Computed values

stannite Cu2CdSnSe4 [I-42m], at 1 GPa
functional: HSE
computed bandgap energy: 0.33 eV
lab value: Cu2CdSnSe4 (I-42m) at ambient pressure: band gap 0.96 eV

NbW3Se6Te2 [Pm], -1.6% uniaxial strain along [010]
functional: WC
computed bandgap energy: 0.00 eV

InGaS2, atomically thin sheet
functional: r²SCAN
computed bandgap energy: 2.35 eV

Ti2V2Si3Pd [Pm], -1% strain applied along the [001] axis
functional: AM05
computed bandgap energy: 0.00 eV

Ge3Si2C [Imm2], pressure: 10 GPa
functional: revTPSS
computed bandgap energy: 0.00 eV

Cd4SbB3O10 [Cm], -1% biaxial strain parallel to (010)
functional: HSE06@PBE
computed bandgap energy: 2.82 eV

PtO2, atomically thin sheet
functional: GGA-PBE
computed bandgap energy: 1.66 eV

Mo3NbC3Si [Immm]
functional: GGA-PBE
computed bandgap energy: 0.00 eV

PdCu4Al4Sn [Cm], +1.5% biaxial strain parallel to (001)
functional: GGA-PBE
computed bandgap energy: 0.00 eV

Sn2S3Se [P3m1]
functional: HSE06@PBE
computed bandgap energy: 1.26 eV

Ca2PbO4 [Pbam]
functional: BLYP
computed bandgap energy: 1.60 eV
lab value: band gap 2.94 eV (orthorhombic, powder)

In7P6As [Imm2], -1.5% [001] uniaxial strain, lateral dimensions fixed
functional: LDA
remark: doubtful: the gap is so narrow that the bands may be crossed or inverted
computed bandgap energy: 0.09 eV

rocksalt NaF, pressure: 3 GPa
functional: GW (G₀W₀@PBE)
computed bandgap energy: 11.27 eV
lab value: NaF (Fm-3m) at ambient pressure: band gap 11.5 eV

MnFe3 [P4/mmm]
functional: LDA
computed bandgap energy: 0.00 eV

K2PtI6 [Fm-3m]
functional: HSE06@PBE
computed bandgap energy: 1.03 eV
lab value: K2PtI6 (P4/mnc): optical gap 1.36 eV (powder)

8H-SiC [P63mc], +0.8% biaxial strain parallel to (0001)
functional: HSE06@PBE
computed bandgap energy: 2.67 eV
lab value: unstrained SiC (8H, P63mc): band gap 2.86 eV (indirect, exciton gap)

Cs4BaBr6 [R-3c], +3.6% uniaxial strain along [11-20], other dimensions held
functional: GGA-PBEsol
computed bandgap energy: 4.44 eV

orthorhombic Ba2In2O5
functional: HSE06@PBE
computed bandgap energy: 2.29 eV
lab value: optical gap 2.94 eV (at an unstated temperature, by diffuse reflectance spectroscopy, on a polycrystal)

MnCdCu4Si2Se8 [Pm]
functional: HSE
computed bandgap energy: 1.75 eV

marcasite FeS2 [Pnnm], +1.6% strain applied along the [001] axis
functional: GGA-PBE
computed bandgap energy: 0.89 eV

ScGe2SbS5 [P3m1]
functional: rev-vdW-DF2
computed bandgap energy: 0.77 eV

Ga4Se3S [P3m1], (0001)-plane biaxial strain: +2%, cell clamped out of plane
functional: r²SCAN+D3(BJ)
computed bandgap energy: 0.98 eV

MgCd2ZnSe4 [I-4], (001)-plane biaxial strain: +2.4%, cell clamped out of plane
functional: HSE06@PBE
computed bandgap energy: 1.74 eV

Sn2Ge3Si3 [P3m1]
functional: GGA-PBE
computed bandgap energy: 0.00 eV

Sn3SiO8 [Immm]
functional: HSE06@PBE
computed bandgap energy: 3.34 eV

AuAg3 [Pm-3m], on the lattice of AuZn3
functional: GGA-PBEsol
computed bandgap energy: 0.00 eV

MgHg3S3Se [R3m]
functional: GGA-PBE
computed bandgap energy: 0.00 eV

MnO2 [P42/mnm], in the unit cell of ReO2
functional: GGA-PBEsol
computed bandgap energy: 0.00 eV
lab value: unstrained MnO2 (β, P42/mnm): band gap 0.26 eV

NbSi3C2Ge2 [P3m1], at 6 GPa
functional: GFN1-xTB (tight binding)
computed bandgap energy: 0.00 eV

InAl3P4 [Pm], pressure: 0.5 GPa
functional: HSE06@PBE
computed bandgap energy: 2.26 eV

Nb4P2O [P-6m2], pressure: 4 GPa
functional: rSCAN
computed bandgap energy: 0.00 eV

TiWGe [P-62m], -1% biaxial strain parallel to (11-20)
functional: optB88-vdW
computed bandgap energy: 0.00 eV